With DFT-r2SCAN, we obtain for monoclinic La2YCu3O6 (lanthanum yttrium copper oxide) (C2/m) a volume of 17.1 Å^3/atom. Calculations on tetragonal Ag-Cu-Bi compound AgCuBi (I4mm) with DFT (LDA) yield a volume of 18.8 Å^3/atom. Calculations on tetragonal Ta-Ni compound Ta2Ni (I4/mmm) with DFT-PBEsol yield a volume of 15.2 Å^3/atom. Measurements on Ta2Ni (I4/mcm) find a volume of 15.69 Å³/atom (diffraction). With OFR2, we obtain for tetragonal Sc-Au-Ga-Al compound ScAuGaAl4 (P4/mmm) a volume of 17.5 Å^3/atom.